Simulation summary

PBE+D3(BJ) predicts that InTe [P6$_3$/mmc, #194] has a calculated bandgap of 0.24 eV. In the lab, InTe (P63/mmc) shows a band gap of 2.1 eV (film, 1 layer, scanning tunnelling spectroscopy).

CHGNet 0.3.0 (machine-learned potential) gives L12 Ag$_3$In (under an applied pressure of 5 GPa) a lowest ω$_{opt}$(Γ) (< 0 if imaginary) of 80.90 cm^-1.

r2SCAN meta-GGA gives Mg$_2$CdZn$_3$O$_6$ [Cm, #8] (-2.25% axial strain along [001] at fixed cross-section) (remark: without LO-TO splitting) a highest phonon wavenumber at q = 0 (without LO–TO splitting) of 607 cm^-1.

GGA-PBE predicts that ZrTi2N3 [Immm] has a volume per atom of 10.5 Å3/atom.

GGA-PBEsol gives Fe$_6$PtNi [P4/mmm, #123] a DOS within ~0.2 eV of E$_F$ of 1.002 states/eV per atom, a spin polarization P close to the Fermi level of -56.18 % and a maximum site-projected spin moment of 2.684 μ_B.

DFT-LDA gives B2MnNiP2 [Pm, monoclinic] (+2.4% (010) biaxial strain) a magnetization M of 0.23 μ_B/atom.

revPBE gives Pb$_2$SSe [R-3m, #166] a calculated minimum direct band gap of 0.335 eV. In the lab, PbS0.5Se0.5 (alloy, Fm-3m) shows a band gap of 0.33 eV (300 K).

SevenNet-l3i5 (machine-learned potential) predicts that zinc-blende SiGe has a volume per atom of 21.9 Å3/atom.

rVV10 gives SnGeS$_2$ [Pm, #6] a volume per atom of 23.7 Å3/atom.

CHGNet 0.3.0 (machine-learned potential) predicts that Ta$_2$TiC$_3$ [P-3m1, #164] (-2.4% uniaxial deformation along [0001]) has an energy difference ΔE with respect to the unstrained lattice of 3.759 meV/atom and an applied uniaxial stress (σ > 0 for tension) of -4.575 GPa.

vdW-DF-cx gives MnFeCoNi [Pmm2, #25] a magnetization M of 0.88 μ_B/atom. Measurements on MnFeCoNi (fcc, Fm-3m) find a saturation moment per atom of 0.19 μB (as-cast, not at 0 K).

PBEsol+D3 predicts that Rb$_4$HCl$_3$ [P4/mmm, #123] (-1.5% (100) biaxial strain, out-of-plane dimension fixed) has a calculated minimum direct band gap of 3.542 eV.

GGA-PBEsol predicts that α-CuInSe$_2$ ((001)-plane biaxial strain: +0.75%) has a lowest ω$_{opt}$(Γ) (< 0 if imaginary) of 56.51 cm^-1.

revPBE predicts that MgGeO2 [Cmc21] has a directionally averaged hole effective mass (harmonic mean) of 0.998 m₀.

GGA-PBEsol predicts that HfRuN2 [P4/mmm] has a volume per atom of 10.5 Å3/atom.

rVV10 gives ScInAl$_2$N$_4$ [P-42m, #111] (remark: doubtful: it includes the strain energy of another functional's geometry) a ΔE$_f$ of -1.09 eV atom⁻¹.

HSE06@PBE gives NaMgBO$_3$ [C2/c, #15] (-1% uniaxial deformation along [100]) a calculated minimum direct band gap of 5.405 eV.

GGA-PBE predicts that Ba2TiTaO6 [P4/mmm] has a lowest ω$_{opt}$(Γ) (< 0 if imaginary) of 101.4 cm^-1.

DFT-LDA gives CrSBr [Pmmn, #59] (non-spin-polarized) a calculated bandgap of 0.00 eV. Experimentally, CrSBr (FeOCl-type layered, Pmmn) has a band gap of 1.54 eV (scanning tunnelling spectroscopy).

GGA-PBEsol predicts that a two-dimensional (2D) nanosheet of Ga$_5$SbSe$_9$ (remark: doubtful) has an electron effective mass m* of 0.32 m₀.

RPBE predicts that 6H-SiC [P6$_3$mc, #186] has a volume per atom of 10.6 Å3/atom. Experimentally, SiC (P63mc) has a volume of 10.36 Å³/atom (6-layer polytype, diffraction).

GGA-PBE predicts that löllingite-type RuAs$_2$ has a volume per atom of 17.3 Å3/atom. Experimentally, RuAs2 (Pnnm) has a volume of 16.61 Å³/atom (diffraction).

MACE-MPA-0 (machine-learned potential) gives CsH$_2$AsO$_4$ [P2$_1$/m, #11] a lowest ω$_{opt}$(Γ) (< 0 if imaginary) of -498.5 cm^-1.

DFT-LDA predicts that a two-dimensional (2D) nanosheet of BO$_2$N (in-plane uniaxial ε = -0.5%, ⊥ shortest lattice translation) (remark: doubtful) has an electron affinity of 7.53 eV.

GGA-PBEsol predicts that PrPt$_4$In [F-43m, #216] ((001)-plane biaxial strain: +0.5%) has a volume per atom of 18.2 Å3/atom.

MACE-MPA-0 (machine-learned potential) gives Cd$_2$SeTe [P-4m2, #115] a volume per atom of 33.3 Å3/atom.

PBE+D3(BJ) gives Mo3ReS5Se3 [Pm, #6] a volume per atom of 18.1 Å3/atom.

r2SCAN+rVV10 predicts that CoCl2 [P-3m1] (remark: without LO-TO splitting) has a highest phonon wavenumber at q = 0 (without LO–TO splitting) of 259 cm^-1.

GW (G0W0 from PBEsol) predicts that Ga$_2$AlN$_3$ [P6$_3$mc, #186] has a calculated bandgap of 3.88 eV. As measured, Ga2AlN3 (alloy, P63mc) has a band gap of 4.09 eV (film, photoluminescence peak).

PET-OMAD-S (machine-learned potential) predicts that GaAl$_3$P$_2$As$_2$ [P3m1, #156] has a volume per atom of 21.6 Å3/atom.

DFT-LDA predicts that Bi2CdPb [P-4m2, tetragonal] (at the lattice parameters of CdGeBi2) has a DOS within ~0.2 eV of E$_F$ of 0.554 states/eV per atom.

GGA-PBEsol gives natisite-type Li$_2$TiGeO$_5$ (under an applied pressure of 5 GPa) a volume per atom of 10.2 Å3/atom.